DFT results

MgTiF6 (No. 148)
functional: r2SCAN meta-GGA
volume: 13.2 Å³/atom

thio-LISICON Li4GeS4
functional: r²SCAN+rVV10
volume: 18.4 Å³/atom
expt.: volume = 18.59 Å³/atom (diffraction)